Simulation summary

Within DFT (PBEsol), ScInN2 in P4/mmm (+3.6% uniaxial strain along [110]) is found to have an energy relative to the unstrained structure of 11.19 meV atom⁻¹ and a σ (uniaxial, tension positive) of 7.911 GPa.

HfVTi2O8 in Cmm2 (-0.5% biaxial strain in the (100) plane) was studied in LAK, where its largest local spin magnetic moment μ_spin equals 0.966 μB.

Within PET-OMAD-S (machine-learned potential), PbTiN₂ in R3̄m, no. 166 (at p = 15 GPa) is found to have an average volume per atom of 12 Å^3/atom.

B2 AlRu in Pm3̄m, no. 221 (under uniaxial strain of -3% in the [111] direction, other dimensions fixed) was studied in SevenNet-l3i5 (machine-learned potential), where its energy relative to the unstrained structure equals 12.09 meV atom⁻¹ and its σ (uniaxial, tension positive) equals -10.19 GPa.

A freestanding sheet of GaTe was studied in r2SCAN meta-GGA, where its CBM depth below vacuum equals 3.7 eV.

Within DFT (PBE), Ga₅AlAs₆ in Cm, no. 8 (+0.75% biaxial strain parallel to (001)) (remark: doubtful: the gap is so narrow that the bands may be inverted) is found to have a hole effective mass (harmonic mean over directions) of 0.053 mₑ.

Within optB88-vdW, LiRh₂As in Fm3̄m, no. 225 (at p = 6 GPa) (remark: without LO-TO splitting) is found to have a maximum zone-center phonon frequency (no LO-TO splitting) of 436 cm⁻¹.

Cd4S2SeTe in Cm was studied in r2SCAN meta-GGA, where its average volume per atom equals 29 Å^3/atom.

Within r2SCAN+rVV10+SOC, InTe in P6₃/mmc, no. 194 is found to have a theoretical minimum vertical band gap of 0.722 eV. Experimentally, InTe (P63/mmc) has a band gap of 2.1 eV (film, 1 layer, scanning tunnelling spectroscopy).

Pb₂FeCoO₆ in Fm3̄m, no. 225 was studied in DFT (PBEsol), where its enthalpy of formation equals -1.1 eV atom⁻¹.

Ta₂CrB₂ in P4/mbm, no. 127 was studied in DFT (PBE), where its enthalpy of formation equals -0.7 eV atom⁻¹.

ordered NiS₀.₅Se₀.₅ in P6̄m2, no. 187 was studied in DFT (PBE), where its elastic stiffness c33 equals 179.8 GPa and its elastic stiffness c44 equals 3.60 GPa.

A freestanding sheet of ZrPtS₂Se₂ was studied in HSE06@PBE (remark: doubtful), where its CBM depth below vacuum equals 4.6 eV.

Within DFT (PBE), Nb2AsP in Imm2 is found to have a near-Fermi-level density of states (DOS, window half-width ≈ 0.4 eV) of 0.287 states/eV per atom.

ordered In₀.₁₂₅Al₀.₈₇₅ in P4/mmm, no. 123 was studied in DFT (PBEsol), where its near-Fermi-level density of states (DOS, window half-width ≈ 0.2 eV) equals 0.385 states/eV per atom.

Within PET-OMAD-S (machine-learned potential), α-Sn is found to have an arithmetic mean of the Voigt and Reuss shear moduli of 18.39 GPa, a Young's modulus E in the Hill approximation of 48.10 GPa, an elastic stiffness c11 of 57.69 GPa, an elastic stiffness c12 of 33.80 GPa, an elastic stiffness c44 of 24.55 GPa and a Poisson's ratio from the Hill-averaged bulk and shear moduli of 0.308. Measurements on Sn (Fd-3m) find a C11 of 69 GPa (cubic, single crystal), a C12 of 29.3 GPa (gray tin) and a C44 of 36.2 GPa (semiconducting form). Measurements on Sn (I41/amd) find a Young's modulus of 50 GPa and a Poisson's ratio of 0.36. Measurements on Sn (β, I41/amd) find a shear modulus of 18.4 GPa (293 K).

Cu was studied in DFT (PBEsol), where its average volume per atom equals 11 Å^3/atom. In experiments on it, the volume is 11.50 Å³/atom (diffraction).

Nb2TiN3 in I4/mmm was studied in SevenNet-0 (machine-learned potential), where its bulk modulus K equals 282 GPa.

Fe₃CoPt₃Ni₅ in Pmm2, no. 25 (+2% biaxial strain parallel to (001)) was studied in EAM (force field), where its energy relative to the unstrained structure equals 2.931 meV atom⁻¹ and its average in-plane stress (tensile positive) equals 1.823 GPa.

rutile MgF2 in P42/mnm was studied in DFT (PBEsol), where its elastic stiffness c33 equals 195.6 GPa, its elastic stiffness c44 equals 51.93 GPa, its Poisson's ratio from the Hill-averaged bulk and shear moduli equals 0.280, its longitudinal wave speed cL in a polycrystal equals 7.260 km s⁻¹, its isotropic aggregate VS equals 4.014 km s⁻¹ and its Debye temperature ΘD from the average sound velocity equals 599.2 K. Measurements on it find a C33 of 204.7 GPa (sellaite, single crystal), a C44 of 56.64 GPa (single crystal, 300 K), a Poisson's ratio of 0.269, a longitudinal speed of sound of 7.41 km/s (rutile, polycrystal, 298 K, ultrasonic pulse), a transverse speed of sound of 4.14 km/s (rutile, polycrystal) and a Debye temperature of 602 K (rutile, from elastic constants).

Within PBE0, KScSn2O6 in Amm2 (at 4 GPa) is found to have a theoretical minimum vertical band gap of 5.032 eV.

Within PET-MAD-S 1.6 (machine-learned potential), Sc2InGa2N5 in Immm is found to have a wavenumber of the lowest-lying optical phonon at the Brillouin zone centre (negative if imaginary) of -237.1 cm⁻¹.

Within PET-OMat-S+D3(BJ) (machine-learned potential), Mg₂GeO₄ in Fd3̄m, no. 227 is found to have an average volume per atom of 10 Å^3/atom. Experiment gives it a volume of 10.01 Å³/atom (diffraction).

Within DFT (PBE), a freestanding sheet of Cr₂PbGeI₂ is found to have an a of 4.107 Å, an avg. NN distance rNN of 2.789 Å, a distance between the outermost atomic planes of 7.905 Å, a minimum first-shell distance around I of 2.813 Å and a longest I–neighbour distance in the first coordination sphere of 2.868 Å.